DFT results

Compound	Space group	System	expt.	Functional	Remark	Volume [Å³/atom]
GaIn<sub>3</sub>SbPAs<sub>2</sub>	Cm	-	-	DFT (LDA)	-	26.9
Ca2ThS4	Cmmm	-4.5% uniaxial strain along [001]	-	PET-MAD-S 1.6 (machine-learned potential)	-	27.0
Ga<sub>2</sub>CuAgO<sub>4</sub>	P-6m2	at 3 GPa	-	DFT-PBEsol	-	11.2
CdAu<sub>2</sub>GeTe<sub>4</sub>	I-42m	-	-	DFT-r2SCAN	-	31.6
Mo<sub>2</sub>CaO<sub>4</sub>	Cmcm	-	-	DFT-PBEsol	-	11.1
chalcopyrite copper aluminium diselenide	-	+1.5% [110] uniaxial strain	unstrained CuAlSe2 (I-42d): volume 21.54 Å³/atom (diffraction)	DFT-PBEsol	-	21.4
Ni<sub>4</sub>Fe	Immm	-	-	DFT-PBEsol	-	10.6
BaMn2Sb2	I4/mmm	+1% uniaxial strain along [100]	-	MACE-MPA-0 (machine-learned potential)	not the ground state	26.3